At the r²SCAN+rVV10 level, Se2 W1 (P-6m2) (+1.8% shear strain between [11-20] and [1-100]) (remark: doubtful) shows an average electron effective mass of 0.53 m_0.
At the vdW-DF level, Fe3 O4 (Cmcm) (at 15 GPa) (remark: not the ground state) shows a N(E) within ~0.4 eV of E_F of 1.042 states/eV per atom, a DOS spin polarization near E_F of -37.28 % and a largest atomic spin magnetic moment of 3.722 Bohr magnetons. In the lab, Fe3 O4 (Fd-3m) at ambient pressure shows an ordered moment of 3.6 μB (single crystal, for Fe, 298 K, B (octahedral) site, possibly 1.2% Ti, room temperature uncertain).
At the r2SCAN meta-GGA level, rhombohedral BaBiO3 (R-3) shows an atomic volume of 16.6 Å3/atom. Experimentally, it has a volume of 16.58 Å³/atom (diffraction).
According to SCAN, Al1 In1 S2 (Cm) has a reciprocal of the direction-averaged inverse hole effective mass of 0.386 m_0.